Compound & Space group & Case & measured & Functional & Result \\
\hline
KLaTi2O6 & No. 25 & - & - & SevenNet-0 (machine-learned potential) & shear modulus (Hill average) 68.44 GPa; Young's modulus (Hill average) 170.7 GPa; Poisson's ratio (Hill average) 0.247; longitudinal speed of sound in a polycrystal 6.404 km/s; transverse speed of sound in a polycrystal 3.713 km/s; elastic Debye temperature 530.5 K \\
Y2InN3 & No. 164 & - & - & DFT-r2SCAN & shear modulus (Hill average) 97.87 GPa; Young's modulus (Hill average) 246.9 GPa; elastic constant C11 331.3 GPa; elastic constant C12 105.5 GPa; elastic constant C13 88.57 GPa \\
TaW2CN2 & P-6m2 & - & - & PET-OMAD-S (machine-learned potential) & shear modulus (Hill average) 207.2 GPa; Young's modulus (Hill average) 521.7 GPa; elastic constant C11 602.1 GPa; elastic constant C12 211.6 GPa; elastic constant C13 222.4 GPa; elastic constant C33 743.1 GPa \\
Bi2InGaO6 & No. 187 & - & - & MACE-MPA-0 (machine-learned potential) & shear modulus (Hill average) 44.75 GPa; Young's modulus (Hill average) 120.8 GPa; elastic constant C11 174.7 GPa; elastic constant C12 110.4 GPa; elastic constant C13 113.1 GPa; elastic constant C33 188.1 GPa \\
NaLiSe & No. 129 & - & - & PET-MAD-S 1.6+D3(BJ) (machine-learned potential) & shear modulus (Hill average) 20.10 GPa; Young's modulus (Hill average) 49.66 GPa; elastic constant C11 57.32 GPa; elastic constant C12 19.64 GPa; elastic constant C13 17.17 GPa; elastic constant C33 58.52 GPa \\
β-InSe & - & P = 2 GPa & - & PBE+D4 & shear modulus (Hill average) 18.02 GPa; Young's modulus (Hill average) 47.18 GPa; elastic constant C11 72.79 GPa; elastic constant C12 30.39 GPa; elastic constant C13 23.43 GPa \\
Co2TiAg & No. 25 & - & - & MACE-MPA-0 (machine-learned potential) & shear modulus (Hill average) 27.15 GPa; Young's modulus (Hill average) 75.57 GPa; Poisson's ratio (Hill average) 0.392; longitudinal speed of sound in a polycrystal 4.349 km/s; transverse speed of sound in a polycrystal 1.835 km/s; elastic Debye temperature 255.8 K \\
Ge & - & - & shear modulus = 52 GPa (diamond cubic, 300 K, square root of c44(c11-c12)/2 from single-crystal constants), Young's modulus = 132 GPa, C11 = 131.5 GPa (298 K), C12 = 48 GPa (single crystal, 300 K), C44 = 67 GPa (diamond, single crystal), Poisson's ratio = 0.278 (cubic) & DFT-PBE & shear modulus (Hill average) 43.73 GPa; Young's modulus (Hill average) 105.5 GPa; elastic constant C11 103.8 GPa; elastic constant C12 37.89 GPa; elastic constant C44 52.86 GPa; Poisson's ratio (Hill average) 0.206 \\
MgZnSn2O6 & R3 & - & - & PET-OMAD-S (machine-learned potential) & shear modulus (Hill average) 62.99 GPa; Young's modulus (Hill average) 166.0 GPa; elastic constant C11 282.6 GPa; elastic constant C12 130.8 GPa; elastic constant C13 89.96 GPa; elastic constant C33 208.7 GPa \\
Ca2ZrPbO6 & No. 123 & - & - & DFT-PBE & shear modulus (Hill average) 65.31 GPa; Young's modulus (Hill average) 169.0 GPa; elastic constant C11 221.3 GPa; elastic constant C12 121.5 GPa; elastic constant C13 68.88 GPa \\
diamond cubic Si & Fd-3m & - & shear modulus = 66.6 GPa (isotropic aggregate from single-crystal elastic constants), Young's modulus = 160 GPa (diamond), C11 = 165 GPa (diamond, Brillouin scattering of the LA mode), C12 = 64 GPa (cubic, single crystal, 298 K), C44 = 79.5 GPa (diamond cubic, single crystal, 300 K, picosecond acoustics phonon imaging) & DFT-r2SCAN & shear modulus (Hill average) 69.36 GPa; Young's modulus (Hill average) 168.3 GPa; elastic constant C11 169.2 GPa; elastic constant C12 62.16 GPa; elastic constant C44 82.50 GPa \\
MgAl2O4 spinel & No. 227 & - & shear modulus = 108 GPa, Young's modulus = 238 GPa (spinel, ceramic, 298 K) & DFT-PBEsol & shear modulus (Hill average) 98.42 GPa; Young's modulus (Hill average) 252.2 GPa; energy relative to the Imma structure -48.17 meV/atom \\
LaIn3 & No. 221 & - & - & CHGNet 0.3.0 (machine-learned potential) & shear modulus (Hill average) 3.28 GPa; Young's modulus (Hill average) 9.61 GPa; elastic constant C11 48.43 GPa; elastic constant C12 43.65 GPa; elastic constant C44 4.05 GPa; Poisson's ratio (Hill average) 0.465 \\
GaP & - & - & shear modulus = 55.3 GPa (isotropic average of measured elastic constants), Young's modulus = 140 GPa, C11 = 141.2 GPa (single crystal, 300 K), C12 = 65.2 GPa (zinc blende), C44 = 70.5 GPa (cubic, single crystal), Poisson's ratio = 0.31 (single crystal) & GFN1-xTB (tight binding) & shear modulus (Hill average) 39.73 GPa; Young's modulus (Hill average) 99.88 GPa; elastic constant C11 105.5 GPa; elastic constant C12 50.00 GPa; elastic constant C44 50.54 GPa; Poisson's ratio (Hill average) 0.257 \\
Hf3Co3Ge2Si & No. 174 & - & - & SevenNet-l3i5 (machine-learned potential) & shear modulus (Hill average) 57.41 GPa; Young's modulus (Hill average) 154.4 GPa; elastic constant C11 225.1 GPa; elastic constant C12 119.0 GPa; elastic constant C13 143.1 GPa; elastic constant C33 232.6 GPa \\
SrFeNO2 & No. 123 & - & - & PET-OMat-S (machine-learned potential) & shear modulus (Hill average) 56.91 GPa; Young's modulus (Hill average) 144.2 GPa; elastic constant C11 183.1 GPa; elastic constant C12 73.44 GPa; elastic constant C13 52.94 GPa; elastic constant C33 201.2 GPa \\
Al4PAs2Sb & No. 156 & - & - & MACE-MPA-0+D3(BJ) (machine-learned potential) & shear modulus (Hill average) 33.30 GPa; Young's modulus (Hill average) 88.19 GPa; elastic constant C11 123.6 GPa; elastic constant C12 62.14 GPa; elastic constant C13 55.86 GPa; elastic constant C33 161.7 GPa \\
AlBNAs & P-6m2 & - & - & PBE+D3(BJ) & shear modulus (Hill average) 46.05 GPa; Young's modulus (Hill average) 116.0 GPa; elastic constant C11 400.5 GPa; elastic constant C12 144.2 GPa; elastic constant C13 5.24 GPa \\
NaLaHf2O6 & No. 123 & - & - & DFT-PBE & shear modulus (Hill average) 85.06 GPa; Young's modulus (Hill average) 218.4 GPa; elastic constant C11 323.8 GPa; elastic constant C12 64.57 GPa; elastic constant C13 99.50 GPa \\
BiIn3O6 & R3 & - & - & MACE-MPA-0 (machine-learned potential) & shear modulus (Hill average) 50.45 GPa; Young's modulus (Hill average) 134.2 GPa; elastic constant C11 224.8 GPa; elastic constant C12 124.0 GPa; elastic constant C13 91.00 GPa; elastic constant C33 158.7 GPa \\
TaTiWC3 & No. 44 & - & - & MACE-MPA-0 (machine-learned potential) & shear modulus (Hill average) 193.8 GPa; Young's modulus (Hill average) 488.1 GPa; Poisson's ratio (Hill average) 0.260; longitudinal speed of sound in a polycrystal 7.125 km/s; transverse speed of sound in a polycrystal 4.060 km/s; elastic Debye temperature 612.3 K \\
RhCo & P-6m2 & - & - & SevenNet-l3i5 (machine-learned potential) & shear modulus (Hill average) 73.89 GPa; Young's modulus (Hill average) 195.6 GPa; elastic constant C11 269.3 GPa; elastic constant C12 136.2 GPa; elastic constant C13 123.4 GPa; elastic constant C33 366.8 GPa \\
TiAlN2 & No. 115 & - & Ti0.5Al0.5N (alloy): Young's modulus = 450 GPa (film, approximate, sputtered coating, residual stress -1.5 GPa) & PET-MAD-S 1.6 (machine-learned potential) & shear modulus (Hill average) 96.80 GPa; Young's modulus (Hill average) 249.0 GPa; elastic constant C11 338.9 GPa; elastic constant C12 89.81 GPa; elastic constant C13 150.0 GPa; elastic constant C33 289.3 GPa \\
KF & Fm-3m & - & shear modulus = 16.7 GPa (isotropic average of measured elastic constants), Young's modulus = 41 GPa, C11 = 64.9 GPa (cubic, single crystal, 295 K), C12 = 14.27 GPa (single crystal, 298 K), C44 = 12.5 GPa (single crystal, 300 K), Poisson's ratio = 0.283 (rock salt, 300 K, Hill average of single-crystal constants, ultrasonic pulse) & SevenNet-0 (machine-learned potential) & shear modulus (Hill average) 13.24 GPa; Young's modulus (Hill average) 33.82 GPa; elastic constant C11 48.81 GPa; elastic constant C12 13.59 GPa; elastic constant C44 10.92 GPa; Poisson's ratio (Hill average) 0.277 \\